DFT results

formula	symmetry	case	functional	remark	result	observed
CsRbMgCdP2	Pmm2, no. 25	-	r²SCAN	-	average volume per atom 28.5 Å3/atom	-
LaSbO4	I41/a	-	HSE06	doubtful	directional harmonic mean hole mass ⟨1/m_h*⟩⁻¹ 1.209 m₀	-
TaTiCrRu	P4mm, no. 99	-	LDA	-	magnetic moment 0.02 μB per atom	-
Cd3HgS3Se	Pm	-	PBEsol	-	average volume per atom 25.7 Å3/atom	-
InSbO3	R3m, no. 160	-	HSE06+BSE	-	refractive index at 589 nm including excitonic effects 2.203	-
CsTlI2	R3m, no. 160	-	PET-MAD-S 1.6 (machine-learned potential)	without LO-TO splitting	highest Γ-point phonon frequency 69 cm-1	-
Ti2TaAl3	Cmmm, no. 65	-	PBEsol	-	D(E) averaged from about 0.2 eV below to about 0.2 eV above E_F 0.666 states/eV per atom; arithmetic mean of the Voigt and Reuss shear moduli 78.29 GPa; Young's modulus E in the Hill approximation 196.8 GPa; isotropically averaged Drude plasma energy 4.891 eV; orientationally averaged ρλ figure of merit 10.36 10⁻¹⁶ Ω m²; Poisson's ratio from the Hill-averaged bulk and shear moduli 0.257	-
VSTe	R-3m	-	rVV10	-	calculated band gap 0.00 eV	-
CaMgPH	R-3m	+2% biaxial strain in the (11-20) plane, other dimensions held	HSE06	without LO-TO splitting	highest Γ-point phonon frequency 1144 cm-1	-
MgHgBeS3	Imm2, no. 44	-	PET-OMAD-S (machine-learned potential)	-	lowest ω_opt(Γ) (< 0 if imaginary) 38.37 cm-1	-
Sn2Ge3C	Cm, no. 8	-	r²SCAN	-	lowest ω_opt(Γ) (< 0 if imaginary) 63.86 cm-1	-
MoCo2	Cmcm, no. 63	-	HISS+SOC	-	average volume per atom 11.9 Å3/atom	-
ordered MoS1.2Se0.8	Cm, no. 8	-	HSE06+D3(BJ)	doubtful: it includes the strain energy of another functional's geometry	ΔH_f -0.93 eV/atom	-
Cs4Sn4BrCl11	Pm, no. 6	-	r²SCAN	-	mean nearest-neighbour (NN) separation for bromine 3.017 Å; mean nearest-neighbour (NN) separation for chlorine 2.735 Å	-
NiAuSn4	P4/mmm, no. 123	-	PBEsol	-	average volume per atom 22.3 Å3/atom	-
Li2TiF6	P-31m, no. 162	+2.25% [0001]/[1-100] shear strain	r²SCAN	without LO-TO splitting	highest Γ-point phonon frequency 606 cm-1	-
delta-WN	P-6m2, no. 187	+5.4% [1-100]/[11-20] shear strain	optB86b-vdW	-	D(E) averaged from about 0.2 eV below to about 0.2 eV above E_F 0.532 states/eV per atom; average band velocity magnitude at E_F 6.836 10⁵ m/s; E(ε) − E(0) 22.51 meV per atom; shear stress 12.66 GPa	-
InTe	Fm-3m	+2.4% biaxial strain in the (111) plane	HSE06	-	calculated band gap 0.00 eV	unstrained InTe (tetragonal TlSe-type, I4/mcm): band gap 0.4 eV (77 K, scanning tunnelling spectroscopy)
Lu2C3N6	C2/m, no. 12	-	PBEsol	-	conduction-band effective mass 0.76 m₀	-
ordered Ge0.125Si0.875C	F-43m, no. 216	same cell size and shape as SnSi7C8	r²SCAN	-	calculated direct band gap 1.812 eV	-
TiAl7	P2/m	-	HSE06	doubtful: it includes the strain energy of another functional's geometry	ΔH_f -0.13 eV/atom	-
CaBiBS4	C2/m, no. 12	-	r²SCAN	-	Γ-point frequency of the computational cell's topmost phonon branch 881.2 cm-1	-
Mo	Im-3m, no. 229	under biaxial strain of +1.6% in the (110) plane, other dimensions fixed	TASK	-	D(E) averaged from about 0.2 eV below to about 0.2 eV above E_F 0.557 states/eV per atom; average band velocity magnitude at E_F 8.463 10⁵ m/s	-
ordered Ga0.5Al0.5N	R-3m, no. 166	at 8 GPa	PBEsol	-	average volume per atom 8.6 Å3/atom	-